{"compound": "NiAs-type barium oxide", "space_group": "P6_3/mmc, hexagonal", "system": "biaxially strained by -1% in the (10-10) plane", "method": "HSE06", "remark": "doubtful", "conduction-band effective mass [m₀]": 0.55, "measured": "unstrained BaO (phase not stated): electron mass = 0.86 m_e (500 to 700 K, polaron, Hall mobility)"}
{"compound": "AlScMgTe4", "space_group": "I-4, tetragonal", "system": "-0.5% uniaxial deformation along [110]", "method": "HSE06", "calculated bandgap energy [eV]": 2.1}
{"compound": "AgMg2Br5", "space_group": "Cmcm, orthorhombic", "method": "PET-MAD-S 1.6 (machine-learned potential)", "remark": "without LO-TO splitting", "top zone-centre optical mode [cm⁻¹]": 275}
{"compound": "Zn4Ru4MgLi3", "space_group": "Cm, monoclinic", "method": "PBEsol", "E_f [eV/atom]": 0.1}
{"compound": "Al2RhV5", "space_group": "P-4m2, tetragonal", "method": "MACE-MPA-0 (machine-learned potential)", "E_f [eV/atom]": -0.3}
{"compound": "AlGaBAs3", "space_group": "Cm, monoclinic", "method": "r2SCAN+D3(BJ)", "remark": "doubtful: it includes the strain energy of another functional's geometry", "E_f [eV/atom]": -0.3}
{"compound": "LaLiS2", "space_group": "R-3m, rhombohedral", "method": "PBEsol", "bulk modulus B [GPa]": 45}
{"compound": "Sn2Au3Ni6Pd", "space_group": "P-3m1, trigonal", "method": "r2SCAN", "cell volume per atom [Å³ per atom]": 14}
{"compound": "Co2VTa3", "space_group": "Fmm2, orthorhombic", "system": "+0.5% uniaxial deformation along [001]", "method": "optB88-vdW", "near-Fermi-level density of states (DOS, window half-width ≈ 0.2 eV) [states/eV per atom]": 0.923}
{"compound": "CO2", "space_group": "Pbcn", "system": "-2.25% biaxial strain in the (100) plane", "method": "rVV10", "cell volume per atom [Å³ per atom]": 14, "measured": "unstrained CO2 (Pa-3): volume = 14.82 Å³/atom (150 K, diffraction)"}
{"compound": "NbCu3O4", "space_group": "I-42m, tetragonal", "method": "mBJ", "calculated direct gap E_g,dir [eV]": 0.612}
{"compound": "PtPdMnO6", "space_group": "P-31c, trigonal", "system": "opposite spins on successive (0001) layers", "method": "revPBE0", "calculated bandgap energy [eV]": 3.4}
{"compound": "FeCaSb2O6", "space_group": "R3, rhombohedral", "system": "lattice parameters set to CaFeBi2O6 values", "method": "r2SCAN", "E_onset (α = 10 μm⁻¹) [eV]": 2.367, "reflectance R at λ = 589 nm [%]": 21.16, "n at 589 nm": 2.700, "absorption index k at 589 nm": 0.093, "n at 193 nm": 2.086, "absorption index k at 193 nm": 1.169}
{"compound": "Cd6S2Se3Te", "space_group": "Pm", "system": "+1.6% uniaxial strain along [001]", "method": "r2SCAN", "hole effective mass (harmonic mean over directions) [m₀]": 0.304, "total energy per atom referenced to zero strain [meV/atom]": 1.205, "tension-positive uniaxial stress [GPa]": 0.989}
{"compound": "Al5Cu3Ru", "space_group": "I-4m2, tetragonal", "method": "PET-OMat-S (machine-learned potential)", "cell volume per atom [Å³ per atom]": 16}
{"compound": "MgTlSbBr6", "space_group": "P312, trigonal", "method": "GLLB-SC", "calculated bandgap energy [eV]": 4.3}
{"compound": "FeCo6Pd", "space_group": "Pmm2", "method": "EAM (force field)", "remark": "without LO-TO splitting", "top zone-centre optical mode [cm⁻¹]": 305}
{"compound": "Ga2MgSe3Te", "space_group": "P1, triclinic", "system": "P1 configuration, 42% heteroatomic pairs", "method": "HSE06", "E_f [eV/atom]": -0.8}
{"compound": "Ni3Co3PtMn", "space_group": "Amm2, orthorhombic", "method": "r2SCAN", "total magnetic moment per atom [μB per atom]": 1.5}
{"compound": "Fe4ReV", "space_group": "F-43m, cubic", "system": "biaxially strained by +1% in the (001) plane", "method": "MACE-MPA-0 (machine-learned potential)", "cell volume per atom [Å³ per atom]": 12}
{"compound": "GaHg2NaS4", "space_group": "I-42m, tetragonal", "method": "r2SCAN", "cell volume per atom [Å³ per atom]": 25}
{"compound": "ZrTeHI", "space_group": "R3m, rhombohedral", "method": "r2SCAN+D3(BJ)", "cell parameter a [Å]": 3.765, "c-axis lattice parameter [Å]": 22.42, "density [g/cc]": 6.276, "mean nearest-neighbor separation [Å]": 2.557}
{"compound": "tetragonal silver gallium sulfide", "system": "biaxially strained by +1.6% in the (110) plane", "method": "r2SCAN", "calculated direct gap E_g,dir [eV]": 1.476, "measured": "unstrained AgGaS2 (chalcopyrite, I-42d): band gap = 2.55 eV"}
{"compound": "Cu2RhIrMo4", "space_group": "P4/mmm, tetragonal", "method": "LDA", "cell volume per atom [Å³ per atom]": 14}
{"compound": "Mo3B4", "space_group": "Immm, orthorhombic", "method": "PBEsol", "E_f [eV/atom]": -0.5}
{"compound": "IrAl5", "space_group": "P4/mmm", "method": "PET-OMat-S (machine-learned potential)", "polycrystalline shear modulus in the Voigt-Reuss-Hill approximation [GPa]": 35.39, "modulus of elasticity (Hill average) [GPa]": 94.67, "elastic stiffness coefficient c11 [GPa]": 191.3, "elastic stiffness coefficient c12 [GPa]": 62.60, "elastic stiffness coefficient c13 [GPa]": 56.22, "elastic stiffness coefficient c33 [GPa]": 148.3}
{"compound": "Sn2SeO5", "space_group": "P-42_1c, tetragonal", "method": "PBEsol", "conduction-band effective mass [m₀]": 1.38}
{"compound": "CsCl-type RuHf", "system": "-1.5% uniaxial deformation along [111]", "method": "LAK", "near-Fermi-level density of states (DOS, window half-width ≈ 0.2 eV) [states/eV per atom]": 0.151, "average v_F [10⁵ m/s]": 7.727, "total energy per atom referenced to zero strain [meV/atom]": 3.138, "tension-positive uniaxial stress [GPa]": -3.757}
{"compound": "Sn2PbBaO6", "space_group": "R32, rhombohedral", "method": "WC", "calculated bandgap energy [eV]": 1.4}
{"compound": "AlB2-type tantalum diboride", "method": "PBEsol", "cell volume per atom [Å³ per atom]": 9, "measured": "volume = 8.81 Å³/atom (diffraction)"}
{"compound": "Zn8SeTe7", "space_group": "Pmm2", "method": "r2SCAN", "remark": "doubtful", "absorption index k at 589 nm": 0.131, "absorption index k at 193 nm": 2.224}
{"compound": "RhCoMnHf", "space_group": "F-43m, cubic", "system": "uniaxial ε_[001] = +1%, ε_⊥ = 0", "method": "r2SCAN", "near-Fermi-level density of states (DOS, window half-width ≈ 0.2 eV) [states/eV per atom]": 0.315, "average v_F [10⁵ m/s]": 4.806, "spin polarization ratio near the Fermi energy [%]": 66.69, "maximum local spin moment [μ_B]": 3.859, "total energy per atom referenced to zero strain [meV/atom]": 0.950, "tension-positive uniaxial stress [GPa]": 2.161}